formula; space group; case; method; remark; computed band gap [eV]; lab value
beta-TaNO(100) surface; P21/c, No. 14; 14.7 Å thick; HSE06; -; 2.73; bulk TaNO (P21/c): band gap 2.4 eV (powder, metal-loaded photocatalyst)
ZrCuGa; P-6m2; (11-20) surface, 10.4 Å film; HSE06; -; 0.00; -
ordered GaTe0.5Se0.5; P3m1, No. 156; ultrathin sheet, number of layers: 3; MS2; doubtful: the run may have ended in a false, metastable or unconverged electronic or spin state; 1.02; GaTe0.5Se0.5 (alloy, monoclinic, C2/m): band gap 1.8 eV (nanostructure, photoluminescence)
TaRh(101) surface; P4/mmm, No. 123; 4.6 Å thick; PBEsol; -; 0.00; bulk TaRh (phase not stated): band gap 0 eV (a metal, no gap)
Sc2Zn2Sn(100) surface; P4/mbm, No. 127; 13.6 Å thick; HSE06; -; 0.00; -
Cs2MnSnTe4(001) surface; Fddd, No. 70; 12.7 Å thick; HSE06; -; 1.66; -
Zr5VRu4; P4/mmm, No. 123; -; HSE06; "not the ground state; doubtful"; 0.00; -
Mg3Bi2 (magnesium bismuthide); -; (0001) thin film, approx. thickness 14 Å, As instead of the outermost Bi; HSE12s; -; 0.67; -
Ba5Ca(010) surface; Amm2, No. 38; 6.4 Å thick; PBEsol; -; 0.00; -
Au2CuSn4; C2/m, No. 12; -; GAM; -; 0.00; -
Mo3Sb; Pm-3n, No. 223; -; HSE12s; -; 0.00; -
padmaite (PdBiSe); -; -; optB88-vdW; -; 0.00; band gap 0 eV (a metal, no gap)
PbSnSe2; R-3m, No. 166; -; PBEsol; -; 0.00; -
γ-CuI; F-43m; -; HSE06; -; 2.64; band gap 3.12 eV
PbSn2S2Se(110) surface; Cmc21, No. 36; 17.0 Å thick; HISS; doubtful: the cells may differ in a second way, such as a distortion that only some of them made, so their differences needn't come from the stated change; 1.73; -
YScO3; R-3; (10-11) surface, 18.2 Å film; HSE03+SOC; -; 4.11; YScO3 (amorphous): band gap 6.0 eV (film)
Pt5NiGe4; Amm2; -; HSE06; -; 0.00; -
Mg3La4Sc(110) surface; P4/mmm, No. 123; 13.7 Å thick; HSE12s; -; 0.00; -
CoNi4(100) surface; I4/m, No. 87; 8.2 Å thick; HSE06; -; 0.00; -
Nb2RuAl3(10-10) surface; P63/mmc, No. 194; 4.5 Å thick; PBEsol+DMFT; -; 0.00; -
Mn3Rh; Pm-3m; (111) surface, 10.3 Å film; HSE06; -; 0.00; -
Cd3SnAt8; Pm; -; HSE06; -; 1.57; -
Ba3Si2GeO9; R-3m, No. 166; -; mBJ; -; 4.92; -
Al2BP2As(11-20) surface; P3m1, No. 156; 5.5 Å thick; HSE06; -; 0.23; -